With DFT (PBE), we obtain for a MoGeSi(100) slab in Pnma (6.2 Å slab) a theoretical electronic band gap of 0.00 eV.
With DFT (PBE), we obtain for a TiTaC(110) slab in Imma (6.5 Å slab) (remark: doubtful: it includes the strain energy of another functional's geometry) a surface energy of 2.15 J/m2.
With mBJ, we obtain for CdGa2S4 in C2 a CBM effective mass of 0.30 m0. In the lab, CdGa2S4 (I-4) shows an electron mass of 0.19 m_e (single crystal, in the basal plane, 10 K, analysis of measured exciton spectra).
Calculations on ordered In0.5Al0.25Ga0.25P0.5As0.5 in Pm with SCAN yield an average volume per atom of 24.0 Å3/atom.